Formula	Space group	System	Functional	Remark	Result	measured
TaMoS₂Te₂	P6̄m2, No. 187	W-on-Mo substitution, substituted fraction x = 1/4	SevenNet-l3i5 (machine-learned potential)	doubtful: it includes the strain energy of another functional's geometry	substitutional energy 0.14 eV	-
ordered W₀.₅Mo₀.₅Si₂	Cmmm, No. 65	-	MACE-MPA-0 (machine-learned potential)	-	bulk elastic modulus 277 GPa	-
AgAl₃ intermetallic	Cmmm, No. 65	Pb-on-Al substitution (next to 4 Ag and 8 Al), substituted fraction x = 1/24	DFT (PBEsol)	-	lattice parameter along the a axis 5.719 Å; b-axis lattice constant 8.076 Å; c-axis length 2.899 Å; doped-site bond distance d_avg, averaged over the 12 nearest neighbours 2.988 Å; lattice volume change on a per-atom basis 2.770 %	-
AlGaN2	P-4m2	(100) surface, 11.0 Å film	r2SCAN meta-GGA	-	surface energy 2.26 J/m²	-
iron cobalt silicide (FeCoSi₄)	R3̄m, No. 166	Al-on-Fe substitution, substituted fraction x = 1/4	MACE-MPA-0 (machine-learned potential)	-	substitutional energy 2.29 eV	-
ordered In₀.₂₅Ga₀.₂₅Al₀.₅Sb	Pmm2, No. 25	neutral H interstitial defect, relative to the pure elements, supercell of 32 atoms	DFT (PBEsol)	-	defect formation energy 1.33 eV	-
CaAg intermetallic	Cmcm, No. 63	-	r2SCAN meta-GGA	-	volume 26.9 Å^3/atom	volume 27.05 Å³/atom (diffraction)
PbGe2C	P-6m2	-	DFT (PBE)	-	lattice parameter along the a axis 3.929 Å; c-axis length 13.00 Å; crystal density 6.965 g/cc; average nearest-neighbor distance 2.204 Å; shortest interatomic distance d_min 1.979 Å	-
MnAu₂ intermetallic	I4/mmm, No. 139	(001) face, 17.2 Å thick	DFT (PBEsol)	-	average nearest-neighbor distance 2.735 Å; slab thickness between the outermost nuclei 15.75 Å; shortest interatomic distance d_min 2.728 Å	-
strontium zirconium tin oxide (Sr₂ZrSnO₆)	P4/mmm, No. 123	-	MACE-MPA-0 (machine-learned potential)	-	elastic tensor component C44 70.91 GPa; Poisson's ratio (Voigt–Reuss–Hill average) 0.258; longitudinal wave velocity of the polycrystalline aggregate 6.778 km/s; S-wave velocity of the polycrystalline material 3.870 km/s; elastic-constant Debye temperature TD 527.3 K	-
Cs2MnTe2	C2/c	neutral Te vacancy, 30-atom cell	r2SCAN meta-GGA	-	mean radial displacement of the defect's first coordination shell (positive outward) -0.304 Å; max. displacement of host atoms 0.356 Å	-
Hf2TaNbTe8	C2/m	-	r²SCAN+D3(BJ)	-	crystal density 8.039 g/cc; average nearest-neighbor distance 2.819 Å; lattice parameter along the a axis 13.22 Å; b-axis lattice constant 7.621 Å; c-axis length 9.462 Å; conventional unit cell angle β 134.3 °	-